According to DFT-PBEsol, SrCaTi2O6 [I-42m] (-3.6% biaxial strain in the (001) plane, other dimensions held) (remark: without LO-TO splitting) has a top zone-centre optical mode of 886 cm⁻¹.
According to DFT (LDA), 2H-WSe2 [P63/mmc] (+3% uniaxial strain along [11-20], other dimensions held) has a computed direct gap E_g,dir of 1.392 eV. In experiments on WSe2 (P63/mmc), the smallest direct gap is 1.69 eV (as the energy of the A exciton, extrapolated to 0 K, by reflectance contrast spectroscopy, on a flake 20 nm thick).